According to SevenNet-l3i5 (machine-learned potential), antifluorite Be₂C (under biaxial strain of +2.4% in the (110) plane) has an elastic strain energy of 12.49 meV per atom and a ⟨σ∥⟩ (tension positive) of 12.00 GPa. At the GGA-PBEsol level, HfSnO₄ (hafnium tin oxide) in P-4m2, no. 115 shows a volume per atom of 11.2 Å³/atom. According to HSE06@PBE, W2Se3Te in P3m1 has a theoretical lowest direct bandgap of 1.419 eV. At the GGA-PBEsol level, KOs₂S₆ (potassium osmium sulfide) in Fd-3m, no. 227 shows a volume per atom of 23.1 Å³/atom. At the GGA-PBE level, CaFCl in P6₃/mmc, no. 194 (+1.5% uniaxial deformation along [1-100], cell otherwise fixed) shows a harmonic average of the effective mass of holes over crystal directions of 1.429 m₀, an elastic strain energy of 1.145 meV per atom and a uniaxial tensile stress (negative in compression) of 1.308 GPa. At the optB88-vdW level, W₃O₅Se₄ in Amm2, no. 38 shows a ΔEf of -1.19 eV/atom. According to RPBE, cubic perovskite CoRbF₃ has a net magnetization of 0.00 μ_B/atom. At the HSE06@PBE level, Ga₂In₆Se₅S₃ in P3m1, no. 156 (-1.5% uniaxial strain parallel to [1-100]) shows a theoretical lowest direct bandgap of 1.199 eV. At the GGA-PBE level, TaWC₂ (tantalum tungsten carbide) in P4/mmm, no. 123 (under biaxial strain of +3.6% in the (100) plane) shows a volume per atom of 11.4 Å³/atom. According to PET-OMAD-S (machine-learned potential), AgCu₂Ge (silver copper germanide) in Pm, no. 6 (-1.5% uniaxial strain parallel to [010]) has a volume per atom of 13.9 Å³/atom. At the GGA-PBEsol level, PbSn4S5 in I4/mmm (-1.5% biaxial strain in the (001) plane) shows an elastic strain energy of 6.021 meV per atom and a ⟨σ∥⟩ (tension positive) of -2.702 GPa. At the GGA-PBE level, δ-WC (under 4 GPa pressure) shows an out-of-plane (c-axis) ρλ product of 29.27 10⁻¹⁶ Ω m². According to GGA-PBE, CePbGa2O6 in R32 (-1.5% uniaxial strain along [0001]) has an a-axis lattice constant of 5.601 Å, a unit-cell parameter c of 13.26 Å, a density ρ of 8.059 g/cm^3, an average distance from each atom to its closest neighbor of 2.072 Å, a smallest first-neighbour distance of gallium of 1.978 Å and a longest Ga bond length in the first coordination shell of 2.049 Å. At the GGA-PBEsol level, hcp Pd in P63/mmc shows a lowest zone-center optical phonon frequency (negative if imaginary) of 71.73 cm⁻¹. At the MACE-MPA-0 (machine-learned potential) level, SnMg₂GeO₆ in R3, no. 146 (remark: without LO-TO splitting) shows a highest Γ-point phonon frequency of 677 cm⁻¹. According to GGA-PBEsol, Fe₂NiB (iron nickel boride) in I-4, no. 82 (+1.5% (001) biaxial strain, out-of-plane dimension fixed) has an average distance from each atom to its closest neighbor of 2.115 Å, a smallest first-neighbour distance of nickel of 2.088 Å and a longest Ni bond length in the first coordination shell of 2.678 Å. At the PET-OMat-S+D3(BJ) (machine-learned potential) level, InGa2Al3As6 in Cm (-1% biaxial strain in the (001) plane) shows an elastic strain energy of 2.121 meV per atom and a ⟨σ∥⟩ (tension positive) of -1.481 GPa. At the GGA-PBEsol level, BaSrO₂ (barium strontium oxide) in P4/mmm, no. 123 shows a lowest zone-center optical phonon frequency (negative if imaginary) of -83.64 cm⁻¹ and an ε∞ (isotropic average) of 4.150. According to GGA-PBE, SrTiZn6Ge3 in P-6 (remark: doubtful: it includes the strain energy of another functional's geometry) has a ΔEf of -0.16 eV/atom. At the GGA-PBE level, rock-salt PbSe shows a volume per atom of 29.9 Å³/atom. Measurements on it find a volume of 28.71 Å³/atom (diffraction). According to GGA-PBEsol, SnSiS₂Se₂ in C2, no. 5 has a volume per atom of 26.4 Å³/atom. According to GGA-PBE, ZrWS₈ (zirconium tungsten sulfide) in P422, no. 89 has a volume per atom of 19.3 Å³/atom. According to GGA-PBEsol, Pb2HfSnO6 in I4mm has an a-axis lattice constant of 5.799 Å, a unit-cell parameter c of 8.267 Å, a density ρ of 9.647 g/cm^3, an average distance from each atom to its closest neighbor of 2.137 Å, a smallest first-neighbour distance of oxygen of 2.002 Å and a longest O bond length in the first coordination shell of 2.146 Å. According to PBEsol0, MoSeTe in P6₃mc, no. 186 (under biaxial strain of +0.8% in the (0001) plane) has a theoretical lowest direct bandgap of 2.456 eV.